First-principles data

With HSE06, we obtain for B33 ZrAl a volume of 19.5 Å³/atom.
Calculations on Na3In2GaO6 [P-31m] with MACE-MPA-0 (machine-learned potential) yield a volume of 12.5 Å³/atom.
Calculations on Ge4SSeTe2 [R3m] with rev-vdW-DF2 yield a volume of 28.9 Å³/atom.
With PET-MAD-S 1.6+D3(BJ) (machine-learned potential), we obtain for K2SeI4 [I4/mmm] a volume of 41.2 Å³/atom.
Calculations on KGeSb [P3m1] with HSE06 yield a computed smallest direct gap of 0.605 eV and a hole mass (harmonic mean over directions) of 0.255 m_e.
With PBEsol, we obtain for Na3LiH4Se4 [P1] a mean electron effective mass of 0.36 m_e.
Calculations on Al3PAsSb [Cm] with HSE06 yield a shortest distance from Al to its first shell of neighbours of 2.364 Å and a longest distance from Al to its first shell of neighbours of 2.637 Å.
Calculations on Mg3PBr3 [Pm-3m] with r2SCAN yield a lowest optical phonon at the zone centre (negative if imaginary) of 65.47 cm⁻¹, a mean electronic relative permittivity of 4.806, a long-wavelength refractive index (mean over directions) of 2.192 and a birefringence (extraordinary less ordinary index) of 0.000.
With r2SCAN, we obtain for TaGa2Al [I4/mmm] a density of states within about 0.2 eV of the Fermi level of 0.154 states/eV per atom, a mean Fermi velocity of 3.466 10⁵ m/s, a Drude plasma energy (mean over directions) of 2.166 eV, a Drude plasma energy (in the basal plane) of 1.752 eV, a Drude plasma energy (along c) of 2.816 eV and a resistivity times mean free path, ρλ (mean over directions) of 47.19 10⁻¹⁶ Ω m².
With AK13, we obtain for Li2Be2PAs [P4mm] a mean electron effective mass of 0.37 m_e.
Calculations on In2GaAlSb3P [Cm] with r2SCAN yield a density of 5.061 g/cm³, a mean distance to the nearest neighbour of 2.570 Å, a lattice constant a of 14.52 Å, a lattice constant b of 4.380 Å, a lattice constant c of 7.564 Å and a β of the conventional cell of 99.81 °.
Calculations on MoPtAl2 [P4/mmm] with HSEsol+SOC yield a computed band gap of 0.00 eV.
Calculations on InGaB3As5 [Cm] with PBEsol yield a formation energy of 0.08 eV/atom.
With vdW-DF-cx, we obtain for InGaAl2N4 [I-4] ((001) biaxial strain, ε = -1.5%) a computed smallest direct gap of 2.291 eV.
In the lab, AgAlS2 (I-42d) shows a band gap of 3.13 eV (single crystal, room-temperature gap). With ωB97X, we obtain for AgAlS2 [P-4m2] a computed smallest direct gap of 7.562 eV.
With HSE12, we obtain for InCu3O2 [P2] a computed smallest direct gap of 0.170 eV.